Simulation summary

With r²SCAN, we obtain for Sc6Sn2O (space group Fm-3m) a length of lattice vector a of 8.963 Å, a crystal density of 4.826 g/cm^3 and a mean distance to the closest neighbouring atom of 2.437 Å.
Calculations on NbIr3 (space group R-3m, no. 166) with r²SCAN yield a length of lattice vector a of 5.522 Å, a length of lattice vector c of 6.761 Å, a crystal density of 18.68 g/cm^3, a mean distance to the closest neighbouring atom of 2.760 Å and an average distance between Nb and its 12 nearest neighbours of 2.761 Å. When NbIr3 (L12, Pm-3m) is measured, the density is 18.8 g/cm³.
With GGA-PBEsol, we obtain for VMoO2 (space group R-3m, no. 166) a length of lattice vector a of 2.697 Å, a length of lattice vector c of 19.72 Å, a crystal density of 7.173 g/cm^3 and a mean distance to the closest neighbouring atom of 2.002 Å.
Calculations on V2B3 (space group Cmcm) (+1% biaxial strain in the (001) plane) with r²SCAN yield a length of lattice vector a of 3.052 Å, a b of 18.52 Å, a length of lattice vector c of 2.959 Å, a crystal density of 5.333 g/cm^3, a mean distance to the closest neighbouring atom of 1.948 Å and a shortest B–neighbor distance in the first coordination shell of 1.721 Å. When V2B3 (Cmcm) is measured, a = 3.06, b = 18.429, c = 2.984 Å (diffraction, on the paper's own axes).